Computed values

formula & symmetry & expt. & theory & result \\
\hline
trigonal Se & P3_221, No. 154 & a = 4.35, c = 4.96 Å (A8) & r2SCAN+D4 & lattice constant a 4.360 Å; lattice constant c 5.015 Å \\
Ni2MnIn & Fm-3m & a = 6.068 Å & AM05 & lattice constant a 5.955 Å \\
RhSi & P21/c & a = 4.588, b = 4.568, c = 5.535 Å (on the paper's own axes) & rev-vdW-DF2 & lattice constant a 4.598 Å; lattice constant b 4.585 Å; lattice constant c 5.597 Å; cell angle β 115.28 degrees \\
hexagonal YAuGe & P6_3mc, No. 186 & a = 4.406, c = 7.301 Å (single crystal, 295 K, single-crystal X-ray diffraction) & r2SCAN+rVV10 & lattice constant a 4.412 Å; lattice constant c 7.349 Å \\
tetragonal Mn3O4 & I4_1/amd, No. 141 & a = 5.76, c = 9.46 Å (hausmannite) & MS2 & lattice constant a 5.736 Å; lattice constant c 9.427 Å \\
tetragonal CsAuBr3 perovskite & - & a = 7.759, c = 11.308 Å (tetragonal distorted perovskite, powder X-ray diffraction) & LDA & lattice constant a 7.486 Å; lattice constant c 10.931 Å \\
NaCl-type SnTe & - & a = 6.314 Å & optB88-vdW & lattice constant a 6.415 Å \\
Nd3Te4 & I-43d & a = 9.43 Å (diffraction) & rev-vdW-DF2 & lattice constant a 9.480 Å \\
empressite (AgTe) & - & a = 20.1, b = 8.882, c = 4.614 Å (diffraction, on the paper's own axes) & r2SCAN & lattice constant a 20.074 Å; lattice constant b 8.988 Å; lattice constant c 4.759 Å \\
orthorhombic Cu2MgSiS4 & Pmn2_1, No. 31 & a = 7.563, b = 6.448, c = 6.179 Å (293 K, diffraction, on the paper's own axes) & vdW-DF-cx & lattice constant a 7.548 Å; lattice constant b 6.379 Å; lattice constant c 6.165 Å \\
MgNi3C & Pm-3m & a = 3.812 Å (powder) & PBE & lattice constant a 3.819 Å \\
η-TiNi3 & P63/mmc & a = 5.101, c = 8.307 Å (D0_24) & revPBE & lattice constant a 5.140 Å; lattice constant c 8.384 Å \\
BaMn2Sb2 & I4/mmm & a = 4.397, c = 14.33 Å (tetragonal ThCr2Si2-type, single crystal, 300 K, single-crystal XRD) & rVV10 & lattice constant a 4.367 Å; lattice constant c 14.309 Å \\
α-Zn3P2 & P4_2/nmc, No. 137 & a = 8.097, c = 11.45 Å (tetragonal) & r2SCAN & lattice constant a 8.037 Å; lattice constant c 11.321 Å \\
brannerite-type MgV2O6 & C2/m & a = 9.279, b = 3.502, c = 6.731 Å (powder, X-ray diffraction, on the paper's own axes) & LAK & lattice constant a 9.440 Å; lattice constant b 3.423 Å; lattice constant c 6.895 Å; cell angle β 110.66 degrees \\
chalcopyrite AgAlSe2 & I-42d & a = 5.968 Å & revPBE & lattice constant a 6.098 Å; lattice constant c 11.181 Å \\
tetragonal ErAu2 & I4/mmm, No. 139 & a = 3.665, c = 8.932 Å (CaC2 type) & HSE06+D3 & lattice constant a 3.612 Å; lattice constant c 8.845 Å \\
monoclinic WAl4 & Cm, No. 8 & - & vdW-DF-cx & lattice constant a 5.256 Å; lattice constant b 17.729 Å; lattice constant c 5.217 Å; cell angle β 100.00 degrees \\
AlB2-type YB2 & - & a = 3.298, c = 3.843 Å (hexagonal) & revPBE+D3 & lattice constant a 3.253 Å; lattice constant c 3.825 Å \\
rhombohedral NaYbS2 & R-3m, No. 166 & a = 3.91, c = 20 Å (diffraction) & B3LYP & lattice constant a 3.976 Å; lattice constant c 19.992 Å \\
tetragonal KAg2SbS4 & I-42m, No. 121 & a = 6.886, c = 8.438 Å (crystal structure determination) & LDA & lattice constant a 6.624 Å; lattice constant c 8.604 Å \\
trigonal SrGe2 & P-3m1, No. 164 & a = 4.104, c = 5.165 Å (diffraction) & r2SCAN & lattice constant a 4.124 Å; lattice constant c 5.166 Å \\
orthorhombic Dy4GaSbS9 & Aea2, No. 41 & a = 13.476, b = 13.81, c = 14.011 Å (293 K, diffraction, on the paper's own axes) & PBE & lattice constant a 13.537 Å; lattice constant b 13.873 Å; lattice constant c 14.194 Å \\
ThCr2Si2-type BaPd2As2 & I4/mmm, No. 139 & a = 4.486, c = 10.315 Å (high-temperature form, ThCr2Si2 type) & AM05 & lattice constant a 4.456 Å; lattice constant c 10.350 Å \\